DFT results

We ran optB88-vdW on cubic Li<sub>2</sub>IrGa in F-43m and found that its volume is 13.6 Å³ per atom. When Li2IrGa (Fm-3m) is measured, the volume is 13.77 Å³/atom (diffraction).

We ran GGA-PBEsol on trigonal HfZrCN in P3m1 and found that its volume is 12.1 Å³ per atom.

We ran PBE+D3(BJ) on cubic BaF<sub>2</sub> in Fm-3m (under 6 GPa pressure) and found that its volume is 18.5 Å³ per atom. When BaF2 (Fm-3m) at ambient pressure is measured, the volume is 19.86 Å³/atom (diffraction).

We ran PET-OMat-S (machine-learned potential) on trigonal IrCuAl<sub>3</sub> in P3m1 and found that its volume is 15.6 Å³ per atom.